| formula | symmetry | system | functional | result | expt. |
|---|---|---|---|---|---|
| La₄Si₃O₁₂ | I4̄3d, No. 220 | - | r²SCAN | shear modulus 49 GPa; Young's modulus 118 GPa | - |
| GeAs₂O₇ | Pa3̄, No. 205 | - | r²SCAN | net magnetic moment 0.00 μB/atom | - |
| Lu2Mn3O7 | Pnnm | - | r²SCAN | shear modulus 63 GPa; Young's modulus 167 GPa | - |
| MnSiO₃ | P2₁/c, No. 14 | - | r2SCAN+U | largest atomic moment 4.23 μB; magnetisation 0.00 T; lead of parallel spins over the best other order -14.7 meV per magnetic atom | - |
| terbium indium silicide (Tb₆InSi₂) | Immm, No. 71 | (100) facet | r²SCAN | surface energy 1.21 J/m2 | - |
| iron platinum phosphide (FePtP₆) | C2/m, No. 12 | - | BEEF-vdW | formation energy -0.44 eV/atom | - |
| tungsten indium arsenide (W₉InAs₂) | P4/mmm, No. 123 | - | r²SCAN | formation energy 0.04 eV/atom | - |
| CsLaRu4As4 | Cmmm | - | r²SCAN | volume 21.1 Å³/atom | - |
| Be2SiO4 | R-3 | - | r²SCAN | density 2.96 g/cm³; energy above competing phases -17 meV/atom; cohesive energy 6.36 eV/atom | density = 2.96 g/cm³ (phenacite, 298 K, X-ray diffraction) |
| LaAcO₂S | P3m1, No. 156 | - | r2SCAN+rVV10 | bulk modulus 102 GPa | - |
| CsNaHf₂Ta₃₂Bi₄ | P4mm, No. 99 | - | r2SCAN+rVV10 | formation energy -0.02 eV/atom | - |
| Y3Ru | Pnma | - | r²SCAN | net magnetic moment 0.00 μB/atom | - |
| lead bismuth oxide (PbBi₂O₄) | C2, No. 5 | - | optB86b-vdW | density 8.84 g/cm³ | - |
| strontium tantalum sulfide (Sr₄Ta₂S₉) | P321, No. 150 | - | r²SCAN | computed least direct gap 1.59 eV | - |
| barium strontium titanium oxide (BaSrTi₂O₆) | R3m, No. 160 | - | HSE06 | computed least direct gap 3.72 eV; computed band gap with spin-orbit coupling 3.71 eV | Ba0.5Sr0.5TiO3 (alloy, Pm-3m): optical gap = 3.2 eV (film, spin-coated at 8000 rpm on Si, annealed at 850 C, Tauc plot from reflectance); BaSrTi2O6 (alloy, Pm-3m): smallest direct gap = 3.96 eV (film, optical transmittance) |
| rubidium scandium sulfide (Rb₃Sc₈S₁₂) | P2/m, No. 10 | - | r²SCAN | density 3.16 g/cm³; cohesive energy 5.11 eV/atom; states at Fermi level 0.297 per eV per atom | - |